With LDA, we obtain for the (010) surface plane of beta-manganese(II) pyrovanadate (8.5-Å-thick slab) a largest spin moment on one atom of 3.523 μB.
With RPBE, we obtain for Pb_Li in RbLiO (P63/mmc) (1 in every 8 substituted) a largest spin moment on one atom of 0.065 μB.
Calculations on the (110) surface plane of Mg2CeLa (Fm-3m) (5.4-Å-thick slab) with PBEsol yield a largest spin moment on one atom of 0.624 μB, a density of states within about 0.2 eV of the Fermi level of 3.015 states/eV per atom and a spin polarisation near the Fermi level of 49.92 %.
Calculations on Al3VO6 (R-3) with AM05 yield a largest spin moment on one atom of 1.775 μB.
With HSE06, we obtain for neutral P_i in ordered In0.5Ga0.5P (Cm) (cell size N_atoms = 36) a largest spin moment on one atom of 0.158 μB.
With SCAN, we obtain for MgVF5 (C2/c) a largest spin moment on one atom of 1.830 μB.
With LDA, we obtain for MnGeCl6 (R3) a largest spin moment on one atom of 4.271 μB.
With HSE06, we obtain for CrVO3 (R3c) a largest spin moment on one atom of 2.406 μB.
Calculations on an atomically thin sheet of CrCl3 (chromium trichloride) with SCAN yield a largest spin moment on one atom of 2.711 μB.
Calculations on α-HFeO2 with PBE+U yield a largest spin moment on one atom of 3.833 μB. In the lab, HFeO2 (Pnma) shows an ordered moment of 4 μB (α (goethite), for Fe).
Calculations on VOCl (vanadium(III) oxide chloride) (Pmmn) with PBE+U yield a largest spin moment on one atom of 1.858 μB. Experiment gives it an ordered moment of 1.48 μB (orthorhombic, for V, 4 K).
Calculations on an atomically thin sheet of NiClI (R3m) (1 ML) with HSE03 yield a largest spin moment on one atom of 1.546 μB.
Calculations on Ga3FeO6 (R3) with r2SCAN+rVV10 yield a largest spin moment on one atom of 4.117 μB.
With mBJ, we obtain for neutral Va_Ga in ordered Sc0.5In0.25Ga0.25N (Cmmm) (cell size N_atoms = 32) a largest spin moment on one atom of 0.326 μB.
With PBE, we obtain for a sheet of GeCrTe3 a largest spin moment on one atom of 3.284 μB.
With PBE+D3(BJ), we obtain for an atomically thin sheet of NiBr2 (nickel dibromide) (R-3m) (2 layers thick) a largest spin moment on one atom of 1.369 μB.
Calculations on hexagonal Gd2O3 (P-3m1) with r2SCAN yield a largest spin moment on one atom of 6.829 μB.
Calculations on CrSiTe3 (chromium silicon tritelluride) (R-3) with HSE06 yield a largest spin moment on one atom of 3.441 μB. When it is measured, the ordered moment is 2.86 μB (layered rhombohedral, single crystal, for Cr, 2 K, dc magnetization).
Calculations on In substituting for Ge (site 1 of 2) in HfZrGe2O8 (I-4) (1 in 4) with PBE yield a largest spin moment on one atom of 0.089 μB.
With HSE06, we obtain for an atomically thin sheet of Ti2VSnS4Se4 a largest spin moment on one atom of 1.205 μB.
Calculations on TiVO4 (Pc) with HSE06 yield a largest spin moment on one atom of 0.778 μB.
With HSE06, we obtain for N substituting for O (site 2 of 4) in BaSrRu2O6 (Amm2) (1 in 18) a largest spin moment on one atom of 1.149 μB.
Calculations on an atomically thin sheet of CdMnBr3Cl with WC yield a largest spin moment on one atom of 4.362 μB.
With PBE, we obtain for InGaCuO4 (R3m) a largest spin moment on one atom of 0.617 μB.